r2SCAN meta-GGA gives CaPd4Si2 (space group P42/mnm) an ω_log (r2SCAN) of 16.9 meV, a λ_L (clean limit, r2SCAN) of 51 nm, a coherence length ξ of the defect-free superconductor calculated with the r2SCAN functional of 2002 nm and a r2SCAN-calculated λ × mean-squared phonon energy of 201 meV².
r2SCAN+U+rVV10 predicts that Fe12O15(OH)6·H2O (space group C2) has a bulk modulus B_0 of 86 GPa.
r2SCAN meta-GGA predicts that CsLiMgH4 (space group P21) has a magnetic moment per atom of 0.00 Bohr magnetons per atom.
HSE06 hybrid DFT predicts that the zinc nickel oxide ZnNi4O8 (space group R-3m) has a computed band gap of 1.57 eV.
diffusion Monte Carlo on cohesion (with LDA's fixed nodes, against r2SCAN) gives Ruddlesden-Popper Ba2ZrO4 (space group I4/mmm) a DMC correction to the cohesive energy of 0.02 eV per atom.
r2SCAN+rVV10 gives cadmium telluride (space group R-3) a magnetic moment per atom of 0.00 Bohr magnetons per atom.
r2SCAN+rVV10 predicts that a (0001) slab of Sc2CF2 (space group P-3m1) has a specific surface energy of 0.25 J/m2.
r2SCAN meta-GGA predicts that the chromium thorium oxide CrTh4O8 (space group P-4) has a ρ_calc of 9.46 g/cc, an energy of cohesion of 7.60 eV per atom and a total DOS at the Fermi energy of 0.057 per eV per atom.
When YFeO3 (Pnma) is measured, the band gap is 2.58 eV. HSE06 hybrid DFT predicts that yttrium orthoferrite (space group R3m) has a computed E_g (direct) of 3.14 eV.
r2SCAN meta-GGA predicts that Ca3Ti3Cu5 intermetallic (space group Pmmn) (spin polarisation off) has a ρ_calc of 4.49 g/cc, an energy of cohesion of 3.69 eV per atom and a total DOS at the Fermi energy of 0.623 per eV per atom.
r2SCAN meta-GGA predicts that the zirconium boride ZrB8 (space group P-1) has a ρ_calc of 3.95 g/cc, an energy above the convex hull of competing phases of 99 meV per atom, an energy of cohesion of 6.39 eV per atom and a total DOS at the Fermi energy of 0.10 per eV per atom.
PBEsol+DMFT at 600 K with a fixed double counting, paramagnetic predicts that WMn3Al4Si4 (space group C2) has a charge gap of the paramagnetic DMFT solution of 0.0 eV, a DFT+DMFT mass enhancement factor of 1.56, a coefficient of the T-linear electronic heat capacity per formula unit in DMFT of 48.9 mJ/(mol K²), a largest single-axis instantaneous local moment from dynamical mean-field theory of 2.02 μB and a DMFT local moment m_loc on long timescales of 0.64 μB.
r2SCAN meta-GGA gives magnesium scandium sulfide (space group Pbam) a modulus of rigidity (G) of 33 GPa and a Young's modulus of 86 GPa.
r2SCAN meta-GGA gives wurtzite copper(I) hydride a magnetic moment per atom of 0.00 Bohr magnetons per atom.
r2SCAN+rVV10 gives magnesium thioaluminate (space group Pmmn) (spin polarisation off) an enthalpy of formation of -1.37 eV per atom.
r2SCAN+U predicts that a (11-22) slab of iron scandium gallium oxide Fe3Sc2GaO9 (space group P-3c1) has a specific surface energy of 1.39 J/m2.
r2SCAN meta-GGA gives the molybdenum nitride Mo5N4 (space group Pmm2) a ρ_calc of 9.20 g/cc, an energy of cohesion of 5.70 eV per atom and a total DOS at the Fermi energy of 0.45 per eV per atom.
In experiments on PdCu (Pm-3m), the volume is 13.34 Å³/atom (diffraction). r2SCAN meta-GGA predicts that PdCu intermetallic (space group Cmcm) has a cell volume per atom of 13.3 Å^3/atom.
r2SCAN+U predicts that the copper gold chromium oxide CuAuCrO5 (space group P-1) has a cell volume per atom of 15.9 Å^3/atom.
r2SCAN meta-GGA predicts that AgHgSiF7 (space group I212121) has an enthalpy of formation of -2.38 eV per atom.
r2SCAN meta-GGA predicts that a (110) slab of Ag2Co(SO4)F3 (space group P1) (same orientation, cut at a different position) (remark: may be polar) has a specific surface energy of 0.29 J/m2.
r2SCAN meta-GGA predicts that the rhenium manganese silicide Re4MnSi2 (space group C2/c) (spin polarisation off) has an enthalpy of formation of -0.06 eV per atom.
r2SCAN+rVV10 gives MgZrSnO4 (space group I4/mmm) a computed band gap of 2.79 eV.
HSE06 hybrid DFT predicts that fresnoite-type barium titanium germanate (space group P4bm) has a computed band gap of 5.57 eV.
r2SCAN meta-GGA gives Be2AlCN (space group P3m1) a magnetic moment per atom of 0.00 Bohr magnetons per atom.
r2SCAN+rVV10 gives the rubidium strontium cadmium iodide Rb2SrCdI6 (space group I4/m) a cell volume per atom of 43.7 Å^3/atom.
r2SCAN+rVV10 gives Au2Sb (space group P21/m) an enthalpy of formation of 0.06 eV per atom.
r2SCAN+rVV10 predicts that Te3S5 (space group P-1) has a magnetic moment per atom of 0.00 Bohr magnetons per atom.
r2SCAN meta-GGA predicts that K3Ta2TcO8F (space group Cmcm) has a cell volume per atom of 13.0 Å^3/atom.
r2SCAN meta-GGA predicts that SrCd2Te2O7 (space group C2) has an enthalpy of formation of -1.53 eV per atom.
r2SCAN meta-GGA gives the gallium germanide Ga5Ge2 (space group Pnma) (spin polarisation off) a cell volume per atom of 24.3 Å^3/atom.
r2SCAN+U gives NaCu3Mg2Ru2O12 (space group Pn-3) a cell volume per atom of 10.1 Å^3/atom.